Simulation summary

| formula | symmetry | system | theory | remark | result | experiment |
|---|---|---|---|---|---|---|
| Zn₂Hg₃MgS₆ | Cm | neutral vacant S site (next to 3 Hg and 1 Zn), supercell of 36 atoms | DFT-HSE06 | - | computed widest gap near the Fermi level 2.083 eV; computed gap between filled and empty levels 2.083 eV | - |
| Mo₃TiSe₈ | Pmm2 | substitutional As on the Se site (site 3 of 4), 1 of 16 replaced | HSE12 | - | density of states within about 0.4 eV of the Fermi level 0.269 states/eV per atom | - |
| GaBN2 | Amm2 | - | DFT-HSE06 | - | computed band gap 3.92 eV | - |
| MgCaAsO₄F | C2/c | substitutional Sb on the As site, 1 of 4 replaced | DFT (LDA) | doubtful: it includes the strain energy of another functional's geometry | substitution energy 1.15 eV | - |
| LiCaAs | P4/nmm | (001) surface, 13.7 Å film | DFT-HSE06 | - | mean distance to the nearest neighbour 2.783 Å; distance between the film's outermost nuclei 11.27 Å; shortest distance between two atoms 2.648 Å | - |
| CoUBa₂O₆ | Fm3̄m | substitutional Ag on the Co site, 1 of 4 replaced | optB86b-vdW+U+SOC | doubtful | density of states within about 0.4 eV of the Fermi level 0.412 states/eV per atom | - |
| CaIrO3-type MgGeO₃ | - | substitutional Mo on the Mg site, 1 of 6 replaced | DFT-PBEsol | - | substitution energy 6.00 eV | - |
| (101̄0) Mo₄W₂Nb₃ surface | P3̄m1 | slab thickness = 11.7 Å | DFT-r2SCAN | doubtful | density of states within about 0.2 eV of the Fermi level 0.684 states/eV per atom | - |
| Ga₂MnS₄ | I4̄ | substitutional Pb on the Ga site (site 1 of 2), 1 of 10 replaced | DFT (LDA) | doubtful | computed widest gap near the Fermi level 0.440 eV | undoped Ga2MnS4 (I-4): band gap 3.47 eV (single crystal, in the basal plane, spectroscopic ellipsometry) |
| (010) CoSc₂Si₂ surface | C2/m | slab thickness = 7.8 Å | MS-B86bl | doubtful: it includes the strain energy of another functional's geometry | surface energy 2.03 J/m² | - |
| SnRbSe₂S | P1̄ | substitutional P on the Se site (5-fold site), 1 of 12 replaced | DFT-HSE06 | - | computed widest gap near the Fermi level 1.596 eV; computed gap between filled and empty levels 1.596 eV; net spin moment of the cell 1 μB; largest spin moment on one atom 0.308 μB | - |
| Sn₂Ca₆O | Fm3̄m | neutral vacant O site, 36-atom supercell, referenced to the pure elements | vdW-DF | doubtful: it includes the strain energy of another functional's geometry | defect formation energy 7.18 eV | - |
| Sr₂Ba₂P₂O | I4/mmm | - | DFT-HSE06 | - | elastic constant C44 24.58 GPa; Poisson's ratio (Hill average) 0.237; longitudinal speed of sound in a polycrystal 4.589 km/s; transverse speed of sound in a polycrystal 2.695 km/s; elastic Debye temperature 291.6 K | - |
| Zn₂Hg₂SeTe₃ | P4̄m2 | substitutional In on the Zn site, 1 of 8 replaced | SevenNet-l3i5 (machine-learned potential) | - | substitution energy 0.28 eV | - |
| (112̄0) MgCN₂ surface | P6₃/mmc | slab thickness = 8.1 Å | r2SCAN+rVV10 | - | electron affinity 1.77 eV | - |
| Zn₅STe₄ | Cm | substitutional In on the Zn site (next to 4 Te), 1 of 25 replaced | DFT-PBEsol | doubtful | substitution energy 1.24 eV | - |